MACE-MPA-0 (machine-learned potential) predicts that LaMo2Si2C in P4/mmm has a shear modulus (Hill average) of 86.98 GPa, a Young's modulus (Hill average) of 224.0 GPa, an elastic constant C11 of 340.9 GPa, an elastic constant C12 of 151.2 GPa, an elastic constant C13 of 99.93 GPa and an elastic constant C33 of 238.5 GPa.

Experiment gives SnSe (Fm-3m) a volume of 27.27 Å³/atom (diffraction). r2SCAN+rVV10 gives hexagonal stannous selenide in P6₃/mmc, no. 194 a volume of 27 Å³ per atom.

DFT (r2SCAN) predicts that orthorhombic Cu₃AsSe₄ in Fmm2, no. 42 has a volume of 21 Å³ per atom.

DFT-PBEsol predicts that tetragonal Ta₃Ir₄Co in P4/mmm, no. 123 has a density of states within about 0.2 eV of the Fermi level of 0.925 states/eV per atom, a spin polarisation near the Fermi level of -11.10 % and a largest spin moment on one atom of 1.795 μB.